First-principles data

LaRhGe<sub>2</sub> in #63, (001) facet, 4.3 Å film by HSE06 => electron work function 4.00 eV
RuRhNi2 in I-4m2 by r2SCAN => cell volume per atom 12.1 A^3/atom
Ca<sub>2</sub>Ni<sub>4</sub>CuGe<sub>3</sub> in #115 by r2SCAN => mean density of states in a window of roughly ±0.4 eV centred on E<sub>F</sub> 0.617 states/eV per atom
ordered GaP<sub>0.5</sub>Sb<sub>0.5</sub> in #156, S dopant on a Sb site (site 2 of 2), 1 in 8 by r2SCAN+SOC (remark: doubtful) => substitutional energy -0.33 eV
Cs<sub>2</sub>GeCl<sub>5</sub>I in #107 by PBEsol => electron effective mass 0.46 m0
wolframite-type ScNbO4 in P2/c, V substituting for Nb, 25% V by v2-sregTM => calculated largest E<sub>g</sub> near the Fermi energy 2.717 eV, calculated HOMO-LUMO energy gap ΔE<sub>HL</sub> 2.717 eV; vs expt.: undoped ScNbO4 (monoclinic wolframite-type, P2/c): band gap 4.8 eV (powder, UV-vis diffuse reflectance)
ordered Hf<sub>0.25</sub>Zr<sub>0.75</sub>N in #187, neutral Zr monovacancy (site 1 of 2), 32-atom cell by LDA => mean density of states in a window of roughly ±0.4 eV centred on E<sub>F</sub> 0.270 states/eV per atom
HfZrPtS6 in P3m1, neutral S vacancy (site 1 of 6), 36-atom cell, from the pure elements by rVV10 => E<sub>f</sub> 4.23 eV
aluminium monoxycarbide in #122, (110) facet, 9.4 Å film by rVV10 => IP 5.16 eV
CoAl<sub>2</sub>TeO<sub>8</sub> in #65, (100) facet, 9.2 Å film by HSE12s => magnetic moment 0.08 μB per atom
dilanthanum triselenide in #11, (100) facet, 8.2 Å film by PBEsol => IP 5.18 eV
Hf<sub>2</sub>CrN<sub>3</sub> in #71, neutral H in an interstitial position, 30-atom cell by PBEsol => mean density of states in a window of roughly ±0.4 eV centred on E<sub>F</sub> 0.319 states/eV per atom, spin polarisation near the Fermi level -13.05 %, total spin moment m<sub>s</sub> of the cell 11.4 μ_B, maximum local spin moment 2.228 μ_B
Ir<sub>3</sub>Ga<sub>2</sub>Al in #123, (101) facet, 8.6 Å film by r2SCAN => calculated VBM–CBM gap 0.00 eV
YSc3In2N6 in P-3m1, neutral N vacancy (next to 3 In and 3 Sc), 36-atom cell, from the pure elements by SevenNet-l3i5 (machine-learned potential) => E<sub>f</sub> 1.80 eV
Cr2InS4 in I41/amd, Cu substituting for Cr, 1 in 8 by PBEsol => mean density of states in a window of roughly ±0.4 eV centred on E<sub>F</sub> 0.402 states/eV per atom, spin polarisation near the Fermi level -3.55 %, total spin moment m<sub>s</sub> of the cell 20.14 μ_B, maximum local spin moment 2.740 μ_B
LaCrS<sub>3</sub> in #62, P dopant on a S site (next to 2 Cr), 1 in 24 by r2SCAN => unit-cell edge length a 7.887 Å, lattice parameter b 3.821 Å, c lattice constant 13.23 Å, mean dopant-site bond length (CN = 2) 2.414 Å, volume change per atom 0.046 %
Pt<sub>3</sub>In in #194, neutral Pt-on-In antisite, 24-atom cell, In-rich by PET-OMat-S (machine-learned potential) => E<sub>f</sub> 2.11 eV
ordered Mn<sub>5</sub>Ge<sub>1.5</sub>Si<sub>1.5</sub> in #189 by HSE06 => mean density of states in a window of roughly ±0.4 eV centred on E<sub>F</sub> 0.332 states/eV per atom, spin polarisation near the Fermi level -38.47 %, maximum local spin moment 3.723 μ_B
copper(II) hexafluorozirconate in #12, (001) facet, 12.4 Å film by PBEsol => surface energy 0.16 J m⁻²
La<sub>2</sub>PtCu<sub>3</sub>Al<sub>4</sub> in #115, Tl dopant on an Al site (site 2 of 3), 1 in 16 by SevenNet-0 (machine-learned potential) => substitutional energy 0.89 eV
NiAs-type SnCu in #194, Ag dopant on a Cu site, 1 in 16 by MACE-MPA-0 (machine-learned potential) => substitutional energy 0.26 eV
Sr3PtIn3Sn2 in P31m, neutral Sn-on-In antisite, 27-atom cell by r2SCAN => average outward relaxation of the first-neighbor shell around the defect 0.008 Å, maximum change in position of a host atom 0.037 Å
thorium disulphide in #225, (311) facet, 11.9 Å film by r2SCAN+rVV10 => calculated VBM–CBM gap 2.50 eV
Ca3Ga2Ge4 in C2/m, (010) surface, 6.1 Å film by r2SCAN (remark: doubtful: the cells may differ in a second way, such as a distortion that only some of them made, so their differences needn't come from the stated change) => electron work function 3.84 eV
Ag7In3 in C2/m by HSE06 => mean density of states in a window of roughly ±0.2 eV centred on E<sub>F</sub> 0.231 states/eV per atom
Mo<sub>4</sub>Co<sub>3</sub> in #191 by r2SCAN => cell volume per atom 13.1 A^3/atom
CuInSi<sub>2</sub>O<sub>6</sub> in #146 by rMS-RPBEl => calculated largest E<sub>g</sub> near the Fermi energy 1.015 eV, calculated HOMO-LUMO energy gap ΔE<sub>HL</sub> 0.423 eV
MoSi2-type Cr<sub>2</sub>Al, Hf dopant on a Cr site, 1 in 18 by LDA => mean density of states in a window of roughly ±0.4 eV centred on E<sub>F</sub> 0.810 states/eV per atom
Rh<sub>3</sub>Sn<sub>4</sub> in #166, Co dopant on a Rh site (next to 2 Rh and 6 Sn), 1 in 12 by OFR2 => mean density of states in a window of roughly ±0.4 eV centred on E<sub>F</sub> 0.519 states/eV per atom
PuOsB4 in Cmmm, Cu substituting for Os, 1 in 4 by HSE06 (remark: not the ground state; doubtful: it includes the strain energy of another functional's geometry) => substitutional energy 1.43 eV
cubic TiS2 in Fd-3m, Ca substituting for Ti, 1 in 16 by r2SCAN => substitutional energy 1.69 eV
Cd3Zn2Se2Te3 in Imm2, (100) surface, 6.5 Å film by r2SCAN+rVV10 => electron affinity (EA) 3.75 eV